C2H7BF4N4O (P21/c): theory against experiment

Volume
- calculated, r²SCAN+rVV10: 8.66 Å³/atom
- expt.: 9.11 Å³/atom (120 K, diffraction)